DFT results

Fe3Si in Fm-3m by revPBE+D3 -> isotropic modulus of rigidity 116 GPa, polycrystalline elastic modulus E 297 GPa, Poisson's ratio of a randomly oriented polycrystal 0.280, C11 311 GPa, C12 182 GPa, C13 182 GPa; vs experimental value: shear modulus 88 GPa (experimental value quoted from Rausch and Kayser), Young's modulus 203.07 GPa, C11 232 GPa (single crystal, 293 K, ultrasonic), C12 156.27 GPa (DO3)
ErCl3 in C2/m by PBE -> lattice constant a 6.903 Å, lattice parameter b 11.947 Å, c lattice constant 7.196 Å, β 108.19 degrees
perovskite CaSnO3 by optB86b-vdW -> mean atomic volume 12.5 A^3/atom; vs experimental value: volume 12.42 Å³/atom (diffraction)
orthorhombic EuMnO3 by r2SCAN+U -> lattice constant a 5.463 Å, lattice parameter b 7.689 Å, c lattice constant 5.417 Å; vs experimental value: a = 5.866, b = 7.448, c = 5.34 Å (diffraction, on the paper's own axes)
LaPO4 in P21/c, on the r2SCAN structure by r2SCAN with independent particles and HSE06's gap -> electronic contribution to the dielectric constant 3.03
δ-AuSn in P63/mmc by PET-MAD (a learned potential that was trained on r2SCAN), at its own relaxed structure and not DFT's -> E_form -0.12 eV/atom; vs experimental value: formation enthalpy -0.158 eV per atom (at 273 K, by metal solution calorimetry)
spinel MnV2O4 by revPBE -> incompressibility 159 GPa
YAg2 in I4/mmm by HSE06 -> mean atomic volume 21.5 A^3/atom
KVO3 in Pbcm by LDA -> lattice constant a 4.991 Å, lattice parameter b 10.362 Å, c lattice constant 5.563 Å; vs experimental value: a = 5.176, b = 10.794, c = 5.68 Å (diffraction, on the paper's own axes)
CuAs2O4 in P4_2/mbc by PBEsol -> highest zone-center phonon frequency with LO-TO splitting 750 cm^-1
TlInP2Se6 in P-1 by r2SCAN+D3 (remark: D3 may have made this false) -> calculated minimum direct band gap 1.89 eV
Tl4Nb2S11 in P-1 by SCAN -> calculated energy band gap 1.40 eV